Computed values

| compound | symmetry | functional | remark | cell volume per atom [A^3/atom] | lab value |
|---|---|---|---|---|---|
| Mg2Cd2HgS5 | Cm | r²SCAN | - | 24 | - |
| La₄AlSbSeS | #2 | HSE06 | - | 30 | - |
| NaAlPH | Cmc21 | r²SCAN | - | 17 | - |
| chloromagnesite (MgCl₂) | - | LDA | doubtful: it relaxed to a cell whose proportions differ from the given one's by over 8% | 21 | volume = 21.88 Å³/atom (diffraction) |